DFT results

DFT (r2SCAN) predicts that BaZr4S8 (space group R-3m) has a polarization-dependent reflectance difference (633 nm) of 3 points, an average interband ε2 from 800 to 2500 nm of 0.5, an average C_abs/V of a small sphere in water (λ = 700–1350 nm) of 13.2 μm² per μm³ and an average C_abs/V of a small sphere in water (λ = 400–700 nm) of 7.7 μm² per μm³.

DFT (r2SCAN) predicts that Na2HgGeTe4 (space group I-4, tetragonal) has a magnetic moment of 0.00 μB per atom.

DFT (r2SCAN) gives La2Ni3Ge (space group R-3m, rhombohedral) a calculated energy gap of 0.00 eV.

DFT (r2SCAN) gives Sc2TcSi2 (space group C2/m, monoclinic) a mean atomic volume of 17.5 Å^3/atom.

Boltzmann equation in r2SCAN predicts that DySbO4 (space group P-1, triclinic) has a fraction of the phonon thermal conductivity carried by interband tunneling at room temperature (r2SCAN BTE) of 6.84 %, a r2SCAN Boltzmann-transport lattice thermal conductivity anisotropy (highest/lowest direction) at room temperature of 1.53, a lowest directional κL at room temperature (r2SCAN, phonon BTE) of 3.95 W/m·K, an average phonon broadening relative to mode frequency at room temperature from the BTE with the r2SCAN functional of 1.48 % and a Tr(κL)/3 (r2SCAN, T = 300 K) of 5.28 W/m·K.

DFT (r2SCAN) predicts that a (331)-oriented surface of zinc-blende TlP has an E_surf of 0.41 J m⁻².

Experimentally, Al2O3 (R-3c) has a size of the birefringence of 0.0079 (sapphire, single crystal, at 900 nm) and a refractive index of 1.76 (sapphire, birefringent). PBE0, of the electrons alone, at long wavelengths gives alpha-Al2O3 (space group R-3c) a birefringence δ of 0.006 and a refractive index (RI) of 1.740.

DFT (r2SCAN) gives the (211) surface of ZnV2O4 (space group Fd-3m) an E_surf of 1.60 J m⁻².

In experiments on CdSe (P63mc), the thermal conductivity is 0.09 W/(cm K), or 9 W/(m K) (hexagonal). Boltzmann equation in r2SCAN+rVV10 predicts that cadmoselite (CdSe) has a fraction of the phonon thermal conductivity carried by interband tunneling at room temperature (r2SCAN BTE) of 1.19 %, a r2SCAN+rVV10 anisotropy ratio (max/min) of the lattice thermal conductivity at room temperature of 1.1, a lattice thermal conductivity along the least conductive direction at room temperature (dispersion-corrected r2SCAN) of 5.07 W/m·K, a mean phonon Γ/ω (r2SCAN+vdW, 300 K) of 2.7 % and a mean κ_lat at room temperature obtained by solving the phonon Boltzmann equation with r2SCAN force constants of 5.24 W/m·K.

As measured, NaCrSi2O6 (C2/c) has a bulk modulus of 134 GPa (with a fitted pressure derivative of 2.0, by high-pressure x-ray diffraction, on a single crystal). r2SCAN+U predicts that NaCrSi2O6 pyroxene has an incompressibility of 133 GPa.

DFT (r2SCAN) predicts that the (411) surface of Y12Ni6Pb (space group Im-3) has a work function φ of 3.00 eV.

r2SCANh predicts that spinel Sn3N4 (space group Fd-3m) has a formation energy per atom of 0.10 eV/atom.

r2SCAN's bands fitted to HSE06's (with spin-orbit coupling) predicts that SrCuAs (space group P6_3/mmc, hexagonal) has a HSE06 band gap of the underlying bands, including spin–orbit coupling of 0.64 eV.

a calculation of the electrons' pair interaction (RPA screening on LDA's bands, with Morel-Anderson retardation) gives HfZr4N5 (space group I4/m) an effective Coulomb repulsion μ* at a phonon energy scale of 25 meV of 0.09.

Experimentally, Pd (fcc, Fm-3m) has a mean surface energy of 2.1 J/m². DFT (PBEsol) gives a (100)-oriented surface of face-centered cubic Pd an E_surf of 1.94 J m⁻².

Boltzmann equation in r2SCAN, with Be's mass set to 24.3 gives BeSnP2 (space group I-42d) (temperature: 300, grain: 20, mass of: Be, mass: 24.3) an orientation-averaged phonon thermal conductivity at room temperature from the Boltzmann transport equation using r²SCAN and a modified mass for one element of 24.91 W/m·K, a lattice thermal conductivity along the most conductive direction at room temperature (BTE, r2SCAN, atomic mass of one element changed) of 25.36 W/m·K, a lattice thermal conductivity along the least conductive direction at room temperature (BTE, r2SCAN, one element's atomic mass modified) of 24.01 W/m·K, a ratio of κph along the most conductive direction to that along the least conductive at room temperature with one element assigned a different mass (Boltzmann transport, r²SCAN meta-GGA) of 1.06, a r2SCAN BTE isotope-pure κph at room temperature, averaged over directions, with one element assigned a different mass of 26.69 W/m·K and a mean relative phonon linewidth at room temperature (BTE, r2SCAN, one element's mass changed) of 0.40 %.

DFT (PBEsol) gives the (11-24) surface of LaCuSi (space group P63/mmc) a work function φ of 3.28 eV.

Experiment gives NaTaO3 (Pnma) a band gap of 3.91 eV, a band gap of 4.0 eV (orthorhombic perovskite) and a density of 7.127 g/cm³ (single crystal). hybrid DFT (HSE06) predicts that orthorhombic NaTaO3 (space group Pnma, orthorhombic) has a calculated Eg (direct) of 4.17 eV, a calculated band gap including spin-orbit coupling of 4.06 eV, a density ρ of 7.12 g/cm3 and an energy above the convex hull of competing phases of -51 meV per atom.

phonons alone in r2SCAN, at 300 K gives ScCuGa5 (space group P4/mmm, tetragonal) an electron MFP at room temperature from r²SCAN of 6.7 nm.

DFT (r2SCAN) predicts that Ca3GeN (space group Pm-3m, cubic) (remark: the magnetic order is undecided) has a maximum local magnetic moment of 0.30 μB, a net magnetization of 0.06 T, an unsigned degree of spin polarisation at EF of 44 % and a magnetic energy difference ΔE = E_other − EFM (lowest-energy other order) of 2 meV per magnetic atom.

DFT (r2SCAN) predicts that Ge4Te3S (space group P2/c, monoclinic) has a mean atomic volume of 26.5 Å^3/atom.

r2SCAN, with independent particles predicts that ZrFe3Ge2 (space group P6_3/mmc, hexagonal) has an extinction coefficient k of the film at 365 nm of 2.21 and a film n at 365 nm of 2.44.

DFT (r2SCAN) gives Cs2N2F (space group C2/m, monoclinic) a density ρ of 3.96 g/cm3 and an energy above the convex hull of competing phases of 23 meV per atom.

r2SCAN+rVV10 gives Li12Mg6Ga (space group R-3, rhombohedral) a formation energy per atom of -0.05 eV/atom.